GGA-PBEsol run on Fe4Co (space group Fmmm) finished: formation energy = 0.01 eV/atom
PET-MAD-S 1.6 (machine-learned potential) run on YGaS2H2 (space group Pmm2) finished: lowest optical phonon at the zone centre (negative if imaginary) = -619.0 cm⁻¹
PW91 run on LiAgF2 (space group R-3m) (remark: doubtful: it includes the strain energy of another functional's geometry) finished: formation energy = -1.97 eV/atom
r²SCAN+D3(BJ) run on SnCl4 (space group P2/c) finished: calculated band gap = 2.92 eV
GGA-PBE run on SiGeC14 (space group Imm2), +3% biaxial strain in the (001) plane finished: mean in-plane stress, positive in tension = 20.37 GPa
MACE-MPA-0 (machine-learned potential) run on MgRuO3 (space group Pnma) finished: shear modulus (Hill average) = 57.31 GPa, Young's modulus (Hill average) = 155.4 GPa, energy relative to the R-3 structure = -9.91 meV/atom, Poisson's ratio (Hill average) = 0.356, longitudinal speed of sound in a polycrystal = 6.781 km/s, transverse speed of sound in a polycrystal = 3.208 km/s
SevenNet-l3i5 (machine-learned potential) run on cubic Laves phase HfW2 finished: volume = 18.5 Å³/atom; vs lab value: volume 18.23 Å³/atom (diffraction)
rVV10 run on Co2Au3In3 (space group P3m1), -1.5% uniaxial strain parallel to [0001] finished: net magnetic moment = 0.37 μB/atom
HSE run on ordered Sc0.5Al0.5N (space group P3m1), ε_biax = -3% in the (0001) plane finished: calculated smallest direct gap = 4.224 eV
r²SCAN+D3(BJ) run on Sn7ZnO8 (space group Pmm2), -1.5% (001) biaxial strain, out-of-plane dimension fixed finished: mean in-plane stress, positive in tension = -3.115 GPa
GFN1-xTB (tight binding) run on Al4PAs3 (space group P-4m2) finished: shear modulus (Hill average) = 30.09 GPa, Young's modulus (Hill average) = 78.77 GPa, elastic constant C11 = 116.7 GPa, elastic constant C12 = 33.25 GPa, elastic constant C13 = 55.86 GPa, elastic constant C33 = 94.55 GPa
GGA-PBE run on 2H-ScCuO2 (space group P6_3/mmc), ε_biax = -0.8% in the (0001) plane (remark: without LO-TO splitting) finished: highest zone-center phonon frequency = 713 cm-1
MACE-MPA-0 (machine-learned potential) run on WTiGe2Si2 (space group P4mm) finished: lowest optical phonon at the zone centre (negative if imaginary) = 91.41 cm⁻¹
PET-OMat-S (machine-learned potential) run on zinc-blende BP (space group F-43m) finished: formation energy = -0.42 eV/atom; vs lab value: formation enthalpy -115.5 kJ/mol, or -0.5984 eV/atom (298 K, fluorine combustion calorimetry)
DFT-LDA run on HfGeO4 (space group Cmmm), ε_biax = -3% in the (001) plane finished: longest distance from O to its first shell of neighbours = 2.025 Å, strain normal to the (001) plane = 2.233 %
GGA-PBEsol run on In4SbBi3 (space group Amm2), +1.6% uniaxial strain parallel to [010] finished: lattice constant a = 4.795 Å, lattice constant b = 9.976 Å, lattice constant c = 9.670 Å, density = 8.672 g/cm³, mean distance to the nearest neighbour = 3.072 Å, shortest distance from Sb to its first shell of neighbours = 3.009 Å
r²SCAN run on Ba3HfTi2O9 (space group P-3m1) finished: density = 6.910 g/cm³, mean distance to the nearest neighbour = 2.167 Å, lattice constant a = 5.728 Å, lattice constant c = 7.021 Å, mean distance from the Ba site to its 12 nearest neighbours = 2.865 Å
GGA-PBEsol run on hausmannite (Mn3O4) (remark: not the ground state) finished: net magnetic moment = 1.84 μB/atom; vs lab value: saturation moment per atom 0.264 μB (body-centred tetragonal)
r²SCAN run on Au3CuSn4 (space group Pmma) finished: calculated band gap = 0.00 eV
SevenNet-0 (machine-learned potential) run on In2Ga2As3Sb (space group Pm) finished: formation energy = -0.23 eV/atom
TPSS run on Mn5Si3-type Y5Si3, -1.5% uniaxial strain parallel to [0001] finished: calculated band gap = 0.00 eV; vs lab value: unstrained Y5Si3 (P63/mcm): band gap 0 eV (a metal, no gap)
GGA-PBEsol run on Li2Y (space group Fd-3m) finished: density = 2.476 g/cm³, mean distance to the nearest neighbour = 3.066 Å, lattice constant a = 8.201 Å, mean distance from the Y site to its 16 nearest neighbours = 3.438 Å
HSE06@PBE run on Zn3Al2S6 (space group R3) finished: calculated band gap = 3.71 eV
PET-OMat-S (machine-learned potential) run on γ-Si3N4 (space group Fd-3m) finished: energy relative to the P31c structure = 155.2 meV/atom